tetragonal lead(II) oxide was studied in HSE06@PBE, where its theoretical min. direct gap equals 3.293 eV. Experiment gives PbO (P4/nmm) a smallest direct gap of 2.84 eV (300 K, optical absorption).